(201)-oriented BaCuSi surface in P2₁3 | r2SCAN meta-GGA | WF: 2.95 eV
SrPd3O4 in Pm-3n | r²SCANh | volume per atom: 12.3 Å3/atom; vs experimental value: volume 12.36 Å³/atom (diffraction)
Sc₂Hf₃MoN₆ in C2/m | r2SCAN meta-GGA | modulus of rigidity (G): 173 GPa | modulus of elasticity in tension: 424 GPa
Zr₃C₂Te in R3̄m | r2SCAN meta-GGA | elongation of the equilibrium crystal shape: 1 | Wulff shape flatness: 1.71 | percentage area of the main crystallographic form in the equilibrium habit: 42 % | mean surface energy of the equilibrium morphology: 1.27 J/m² | E_form (5 nm NP): -0.827 eV atom⁻¹ | sphericity of the Wulff shape: 0.86
Na₂SrLa₂CdTe₂O₁₂ in P1 | r2SCAN meta-GGA | volume per atom: 13.5 Å3/atom
(131)-oriented TiFeSi surface in P6̄2m, slab: large | RPBE | DFT (RPBE) adsorption energy for H*: -0.93 eV
Hf2ZrOs3Ir3Al3 in P3m1, (10-13) surface | r2SCAN meta-GGA (remark: may be polar) | γ_surf: 2.80 J/m²
(110)-oriented Be₃GePN₅ surface in Pna2₁ | r2SCAN meta-GGA | γ_surf: 1.91 J/m²
RaSnO₃ in P6₃/mmc | r²SCAN+rVV10 | minimum surface energy among terminations of the (001) plane: 1.31 J/m²
KMg₂BiTe in Pnma | HSE06+D3 | volume per atom: 31.4 Å3/atom
rock-salt AgF in Fm-3m | r²SCAN+rVV10 | crystal density: 7.23 g/cc | energy above the lowest-energy combination of other phases: 30 meV/atom | cohesive energy (E_coh): 3.17 eV atom⁻¹; vs experimental value: density 7.076 g/cm³ (293 K), cohesive energy 571 kJ/mol, or 2.96 eV per atom (heats of formation)
Ti2(OH)2C in R-3m | r²SCAN+D4 | modulus of rigidity (G): 71 GPa | modulus of elasticity in tension: 174 GPa
Y₄ZrN₅ in P6̄m2 | a learned potential, on a structure that the potential relaxed and DFT didn't | equilibrium volume V0 from ML force field relaxation only (no DFT relaxation): 13.93 Å3/atom | E_f (MLIP energy and geometry, not DFT-relaxed): -1.805 eV atom⁻¹ | MLIP energy above competing phases (MLIP-relaxed structure, no DFT relaxation): 136 meV/atom
DyCo2In in Pmma, (001) surface | r2SCAN meta-GGA | NH₃ adsorption energy ΔE_ads in the molecular state from r2SCAN: -0.97 eV
Th3ZrNi4Sn4 in P-43m | r²SCAN+rVV10 | ΔHf: -0.69 eV atom⁻¹
Ni2B in I4/mcm | r2SCAN meta-GGA | magnetization M: 0.00 μB/atom
PbS (lead monosulfide) in Cmcm | optB86b-vdW | crystal density: 7.67 g/cc | energy above the lowest-energy combination of other phases: 35 meV/atom; vs experimental value: PbS (cubic, Fm-3m): density 7.6 g/cm³ (298 K)
MnN (manganese mononitride) in I4/mmm | r2SCAN meta-GGA | crystal density: 5.63 g/cc | energy above the lowest-energy combination of other phases: 101 meV/atom | cohesive energy (E_coh): 4.50 eV atom⁻¹ | density of states at the Fermi level: 0.29 per eV per atom
LaSc₁₈Hf₅N₂₄ in P3̄m1 | r2SCAN meta-GGA | modulus of rigidity (G): 168 GPa | modulus of elasticity in tension: 403 GPa
orthorhombic indium orthovanadate | the study of doping limits (r²SCAN, against HSE06's band edges) | n-type Fermi-level limit below EC: 0.11 eV | p-type Fermi level limit above Ev: 1.45 eV
Li₅Sr₃CuSi₃O₁₂ in P2₁ | r2SCAN meta-GGA | magnetization M: 0.00 μB/atom
Si₃C₃H₄ in Imm2 | r²SCANh | ΔHf: -0.21 eV atom⁻¹
Fe₆Co₆Si₅Te₃ in P6̄ | r2SCAN meta-GGA | crystal density: 6.88 g/cc | energy above the lowest-energy combination of other phases: 299 meV/atom | cohesive energy (E_coh): 4.36 eV atom⁻¹ | density of states at the Fermi level: 0.48 per eV per atom
(203̄)-oriented Y₆Hf₁₂Ga₄N₉ surface in C2/m | r2SCAN meta-GGA | γ_surf: 1.98 J/m²